{"formula": "AgLi2As", "sg": "Pnma, no. 62", "xc": "r²SCAN+rVV10", "E_form [eV/atom]": -0.46}
{"formula": "orthorhombic lanthanum iron oxide", "sg": "Pnma, no. 62", "experiment": "formation enthalpy = -1374 kJ/mol (298 K)", "xc": "DFT (r2SCAN)", "E_form [eV/atom]": -2.79}
{"formula": "Au3Pt2", "sg": "R-3m, no. 166", "xc": "DFT (r2SCAN)", "bulk modulus B_0 [GPa]": 193}
{"formula": "HgMg3Te4", "sg": "P-43m, no. 215", "xc": "hybrid DFT (HSE06)", "calculated direct band gap [eV]": 1.99, "calculated band gap with SOC [eV]": 1.70}
{"formula": "GaCoLa2O6", "sg": "R-3, no. 148", "xc": "r²SCAN+U", "modulus of rigidity (G) [GPa]": 74, "Young modulus [GPa]": 197}
{"formula": "Al4Cu3PS6", "sg": "R3, no. 146", "xc": "the study of doping limits (r²SCAN, against HSE06's band edges)", "E_F − E_V at the p-type doping limit [eV]": 0.50, "n-type doping limit below the conduction band minimum [eV]": 1.21, "min(n-type doping limit below CBM, p-type doping limit above VBM) [eV]": 0.50}
{"formula": "GaInN2", "sg": "Pmc21, no. 26", "case": "(110) facet", "xc": "r²SCAN+rVV10", "VBM depth below vacuum [eV]": 5.42}
{"formula": "silver orthomolybdate", "sg": "Pnma, no. 62", "case": "(010) facet, slab: large", "xc": "the study of adsorption in HSE06 (starting from r²SCAN+rVV10's structures)", "HSE06 adsorption energy of CO [eV]": -0.80}